Calculated properties

monoclinic Zr4V3CrGe4 (C2/m), at 15 GPa
functional: PET-OMAD-S (machine-learned potential)
remark: without LO-TO splitting
maximum zone-center phonon frequency (no LO-TO splitting): 343 cm-1

rhombohedral BeCdHg3S5 (R3m)
functional: DFT-PBEsol
remark: without LO-TO splitting
maximum zone-center phonon frequency (no LO-TO splitting): 603 cm-1

B2 CoFe, +2.4% equibiaxial strain in (110)
functional: MEAM (force field)
remark: without LO-TO splitting
maximum zone-center phonon frequency (no LO-TO splitting): 293 cm-1

γ-GaSe, uniaxial [1-100] strain of +2%, laterally clamped
functional: r2SCAN+D3(BJ)
remark: without LO-TO splitting
maximum zone-center phonon frequency (no LO-TO splitting): 306 cm-1
expt.: unstrained GaSe (γ, R3m): highest zone-centre phonon = 307.4 cm⁻¹ (single crystal, 298 K, A1 mode, Raman scattering)

pyrargyrite Ag3SbS3
functional: DFT-r2SCAN
remark: without LO-TO splitting
maximum zone-center phonon frequency (no LO-TO splitting): 335 cm-1
expt.: highest zone-centre phonon = 322 cm⁻¹ (powder, 77 K, infrared absorption)

foordite SnNb2O6
functional: r2SCAN+D3(BJ)
remark: without LO-TO splitting
maximum zone-center phonon frequency (no LO-TO splitting): 899 cm-1

Pt2Mo-type MoNi2, -3% equibiaxial strain in (001)
functional: DFT-r2SCAN
remark: without LO-TO splitting
maximum zone-center phonon frequency (no LO-TO splitting): 285 cm-1

cubic YScRhNi (F-43m)
functional: DFT-PBEsol
remark: without LO-TO splitting
maximum zone-center phonon frequency (no LO-TO splitting): 224 cm-1